monoclinic dimercury sulfate (P2/c) by B3LYP -> lattice parameter a 6.317 Å, length of lattice vector b 4.715 Å, unit-cell parameter c 8.710 Å, β angle 93.32 °; vs measured: a = 6.277, b = 4.429, c = 8.36 Å (single crystal, 295 K, single-crystal X-ray diffraction, on the paper's own axes)
B1 ytterbium(II) telluride by hybrid DFT (HSE06) -> calculated VBM–CBM gap 1.38 eV; vs measured: band gap 2.0 eV
orthorhombic lithium iron(II) phosphate (Pnma) by DFT (PBEsol) -> formation energy -1.97 eV per atom; vs measured: formation enthalpy -1616 kJ/mol (triphylite, 298 K)
ScCl3 (R-3) by optB86b-vdW -> calculated direct gap Eg^dir 3.77 eV
tetragonal ordered In0.5Al0.5P (I-42d) by revPBE -> average volume per atom 23.8 Å³/atom
rock salt ytterbium(II) selenide (Fm-3m) by r²SCAN+rVV10 -> formation energy -2.29 eV per atom; vs measured: formation enthalpy -443.9 kJ/mol (298 K)
Mn5Si3O12 garnet by HSEsol -> calculated VBM–CBM gap 2.82 eV
hexagonal In2BP3O12 (P6_3/m) by optB88-vdW -> formation energy -2.23 eV per atom
cubic sodium hydride (Fm-3m) by r²SCAN0 -> calculated VBM–CBM gap 5.97 eV
rhombohedral zinc orthogermanate (R-3), structure from r2SCAN relaxation by HSE06 with spin-orbit coupling -> calculated direct gap Eg^dir 4.07 eV; vs measured: band gap 4.4 eV (powder, diffuse reflectance)
full-Heusler Co2TiGa by vdW-DF-cx -> formation energy -0.55 eV per atom; vs measured: formation enthalpy -217 kJ/mol (give or take 0.027, at 298 K, by direct synthesis calorimetry)
tetragonal diiron arsenide (P4/nmm) by PBEsol, Reuss's bound at 300 K, on the crystal relaxed again in that -> bulk modulus B0 153 GPa; vs measured: bulk modulus 168.6 GPa (high-pressure synchrotron X-ray diffraction)
half-Heusler LuPtBi (F-43m) by BEEF-vdW -> longitudinal acoustic velocity (vL) 3.26 km/s, shear sound velocity 1.71 km/s, characteristic Debye temperature Θ 194 K; vs measured: Debye temperature 190 K (cubic half-Heusler, calorimetric, specific heat)
spessartine (Mn3Al2Si3O12) by revPBE+D3 (remark: D3 may have made this false) -> Mn spin magnetic moment ms 4.25 Bohr magnetons
zinc-blende InAs (F-43m) by AM05 -> formation energy -0.22 eV per atom; vs measured: formation enthalpy -57.7 kJ/mol (ZnS type, 298 K)
ZrI3 (Pmmn) by DFT (PBE) -> formation energy -0.98 eV per atom; vs measured: ZrI3 (phase not stated): formation enthalpy -397.48 kJ/mol (298 K)
YAP (yttrium monoaluminate) by LAK -> c33 387 GPa, c44 149 GPa, c66 170 GPa
rhombohedral tetraboron carbide by BLYP -> clamped-ion dielectric permittivity ε(∞) 7.95
DyNiSb (F-43m) by r²SCANh -> formation energy -1.08 eV per atom
scheelite-type barium molybdate(VI) (I4_1/a), structure from r2SCAN relaxation by diffusion Monte Carlo -> cohesion energy 5.71 eV per atom
hexagonal potassium enneahydridorhenate (P-62m), structure from r2SCAN relaxation by CAM-B3LYP -> calculated VBM–CBM gap 9.48 eV
Ni3P (I-4) by rev-vdW-DF2 -> average volume per atom 10.8 Å³/atom; vs measured: volume 10.98 Å³/atom (diffraction)
orthorhombic neodymium ferrite by HSEsol (remark: 4f levels left out) -> calculated direct gap Eg^dir 3.52 eV; vs measured: optical gap 2.06 eV (orthorhombic)
AlB2-type TaB2 (P6/mmm) by r²SCAN+rVV10, corrected for spin-orbit coupling -> formation energy -0.69 eV per atom; vs measured: formation enthalpy -52 kcal/mol, or -0.752 eV/atom (hexagonal)